## SnMg2GeO6 in R3
PBE results
average volume per atom: 11 Å³ per atom

## beta-GaS in P6_3/mmc, ε_biax = +1% in the (0001) plane
MACE-MPA-0+D3(BJ) (machine-learned potential) results
average volume per atom: 23 Å³ per atom
experimental value: unstrained GaS (P63/mmc): volume 21.57 Å³/atom (diffraction)